Computed values

Within r²SCAN, the (10-14) surface of NaBiSe2 (R-3m) is found to have an ionization potential (IP) of 5.04 eV.

the calcium zinc arsenide CaZn2As2 (P-3m1) was studied in derived from a search for surface states (r2SCAN) (remark: may differ on a face or cut of like energy), where its surface-to-bulk band gap ratio (semilocal DFT) equals 100 %.

The neutral N vacancy (V_N) in titanium niobium nitride Ti3NbN2 (Cmcm) was studied in r²SCAN, where its change in net spin moment caused by a single vacancy equals 0.00 μB.

Within r2SCAN+rVV10, GeAs4Se8 (F-43m) is found to have a theoretical electronic band gap of 0.55 eV.

TmCuW2O8 (P2/c) was studied in HSE, where its V/N equals 12.2 Å³/atom. In experiments on TmCuW2O8 (P2/c), the volume is 12.11 Å³/atom (diffraction).

Within r²SCAN, the Zr-Ta-Al compound Zr4TaAl3 (I4/mcm) is found to have a theoretical electronic band gap of 0.00 eV.

Within the study of doping limits (r2SCAN, against HSE06's band edges), Cu2CdGeTeS3 (Cm) is found to have an n-type Fermi-level limit below E_C of 0.45 eV, a p-type pinning level E_pin − E_VBM of 0.14 eV and a larger of the doping-limit offsets E_C − E_lim(n) and E_lim(p) − E_V of 0.45 eV.

Within r²SCAN, the Sr-Ca-Cu compound SrCa3Cu (P21/m) is found to have a compression modulus of 16 GPa.

Within r²SCAN, a (001) slab of N-niobia (C2/m) is found to have a γ_surf of 0.59 J m-2.

CuGe2P3 (Cc) was studied in r2SCAN+rVV10, where its shear modulus equals 59 GPa and its Young's modulus E equals 147 GPa.

the lutetium tungsten oxide Lu6WO12 (R-3) was studied in a search for hops corrected in HSE06 (with a learned potential, which alone relaxed some or all structures) (remark: here with no correction for the supercell's size), where its HSE06 hybrid-functional diffusion barrier of oxygen vacancies along the easiest route equals 1.04 eV.

the cerium rhodium indium antimonide CeRhIn4Sb (P4/mmm) was studied in r2SCAN+rVV10, where its magnetic moment equals 0.00 Bohr magnetons per atom.